Calculated properties

wurtzite AlN (P63mc), (10-10) surface, 16.3 Å film
functional: DFT (r2SCAN)
IP: 5.79 eV
expt.: AlN (P63mc): ionisation energy 9.5 eV (air-exposed epitaxial film, unchanged after sputter and anneal, synchrotron ARUPS)

SnGeO4 (P-421m), (100) surface, 9.2 Å film
functional: DFT-PBEsol
IP: 7.97 eV

CoC$_2$N$_2$S$_2$ (C2/m), atomically thin sheet, 1 layer
functional: rVV10
IP: 4.94 eV

SiO$_2$ (Cc), (010) surface plane, 12.8 Å film
functional: WC
IP: 6.31 eV
expt.: SiO2 (amorphous): ionisation energy 9.4 eV

Ti$_2$CO$_2$ (I-4m2), (100) surface plane, 9.8 Å film
functional: DFT-PBEsol
IP: 4.36 eV

Hf$_3$S$_5$Te (R3), atomically thin sheet, 1 layer
functional: HSE06@PBE
remark: doubtful
IP: 6.22 eV

BiSb3SeTe5, sheet
functional: DFT (r2SCAN)
IP: 5.08 eV

NbAlO$_4$ (Pbcn), (010) surface plane, 16.9 Å film
functional: r2SCAN+D3(BJ)
IP: 7.11 eV

Zr$_2$Hf$_4$Se$_7$S$_5$, atomically thin sheet
functional: HSE03
IP: 6.20 eV

wurtzite BP, (10-10) surface plane, 11.1 Å film
functional: DFT (r2SCAN)
IP: 5.18 eV

ordered GeTe$_{0.75}$Se$_{0.25}$, atomically thin sheet
functional: PW91
IP: 4.51 eV

tetragonal SrTiO3 (I4/mcm), (100) surface, 8.2 Å film
functional: rev-vdW-DF2
IP: 6.49 eV
expt.: SrTiO3 (cubic perovskite, Pm-3m): ionisation energy 7.5 eV ((001) face, photoelectron spectroscopy)

bulk Janus 3R-MoSSe, atomically thin sheet, 2 layers
functional: PBE+D3(BJ)
remark: doubtful
IP: 4.47 eV

AlInO$_3$ (R3m), (11-20) surface plane, 8.1 Å film
functional: HSE06@PBE
IP: 7.70 eV

CaC2-type BaO$_2$, (001) surface plane, 13.5 Å film
functional: HSE06@PBE
IP: 5.73 eV

Ga2CO (P3m1), (11-20) surface, 6.7 Å film
functional: DFT (r2SCAN)
IP: 5.33 eV

Li2TaNbO6 (R-3), (11-20) surface, 5.2 Å film
functional: DFT-PBE
IP: 6.96 eV

rock-salt ScN (Fm-3m), (001) surface, 6.7 Å film
functional: DFT-PBEsol
IP: 3.54 eV

ordered ZrSTe$_{0.5}$Se$_{0.5}$, atomically thin sheet
functional: revTPSS
IP: 5.38 eV

TeO2 (P43212), (001) surface, 5.6 Å film
functional: hybrid DFT (HSE06)
IP: 6.67 eV

beta-Cu$_2$BaS$_2$, (100) surface plane, 7.7 Å film
functional: rev-vdW-DF2
IP: 3.92 eV

ordered Sn$_{0.5}$Ge$_{0.5}$ (F-43m), (110) surface plane, 6.6 Å film, hydrogen-capped
functional: DFT-PBE
IP: 4.67 eV

B1 MgSe, (110) surface plane, 11.7 Å film
functional: LAK
IP: 5.33 eV

TiHf$_2$Se$_6$ (C2/m), atomically thin sheet, 1 layer
functional: DFT (r2SCAN)
IP: 5.56 eV